Computed values

According to r2SCAN meta-GGA, CrVLi2O4 in C2/c has a maximum local spin moment of 2.900 μ_B.
When unstrained Al2CoO4 (spinel, Fd-3m) is measured, the ordered moment is 1.9 μB (for Co, 3 K, neutron powder diffraction). At the WC level, Al2CoO4 in Fd-3m (constrained to the CoFe2O4 lattice) shows a maximum local spin moment of 2.551 μ_B.
At the GGA-PBEsol level, NiAs-type MnSe ((0001)-plane biaxial strain: +1%) shows a maximum local spin moment of 3.843 μ_B, an E_strain of 1.037 meV atom⁻¹ and an avg. in-plane stress (+ = tension) of 0.958 GPa.
According to DFT-LDA, a sheet of AgCrP2Se6 has a maximum local spin moment of 3.188 μ_B.
At the DFT-LDA level, MnCdS2 in Cm (-0.8% uniaxial deformation along [010]) shows a maximum local spin moment of 4.465 μ_B.
According to PBE+U, AgNi4Mn3O12 in R-3 has a maximum local spin moment of 3.500 μ_B.
According to r2SCAN meta-GGA, NiSr2TeO6 in I4/m (-0.5% uniaxial deformation along [001]) (remark: not the ground state) has a maximum local spin moment of 1.669 μ_B.
According to HSE06 hybrid DFT, HfCu in Pm-3m has a maximum local spin moment of 0.312 μ_B.